At the B3LYP level, monoclinic indium(III) bromide (C2/m, no. 12) (remark: it relaxed far from the starting structure) shows a calculated minimum vertical gap between the valence and conduction bands of 4.16 eV.
According to B3LYP, tetragonal NaYTe4O10 (P4_2/nbc, no. 133) (at the r2SCAN geometry) has a calculated bandgap energy of 4.92 eV.
At the GGA-PBEsol level, rock salt strontium oxide (at the r2SCAN geometry) (remark: on the structure from r²SCAN, of the electrons alone, at long wavelengths) shows a refractive index of 1.96 and a birefringence Δn of 0.000. As measured, SrO (Fm-3m) has a refractive index of 1.87 (average index).
At the r2SCAN, at 300 K with vibrations level, phenakite (beryllium silicate) shows a mean atomic volume of 8.9 A^3/atom. When it is measured, the volume is 8.82 Å³/atom (diffraction).
According to HSE, rock salt rubidium iodide (Fm-3m, no. 225) (r2SCAN+rVV10 optimized structure) has a calculated bandgap energy of 4.93 eV. Experimentally, it has a band gap of 6.1 eV (rocksalt).
At the vdW-DF2 level, orthorhombic perovskite strontium plumbate shows a unit cell dimension a of 6.244 angstrom, a unit-cell parameter b of 8.627 angstrom and a lattice parameter c of 6.060 angstrom. In the lab, it shows a = 5.955 Å (298 K, powder XRD, on the paper's own axes).
At the optB88-vdW level, perovskite rubidium cobalt fluoride shows a unit cell dimension a of 4.133 angstrom. As measured, it has a = 4.127 Å.
According to PET-MAD (a learned potential that was trained on r2SCAN), at its own relaxed structure and not DFT's, B2 ScPd has a mean atomic volume of 17.9 A^3/atom. Experimentally, ScPd (Pm-3m) has a volume of 17.69 Å³/atom (diffraction).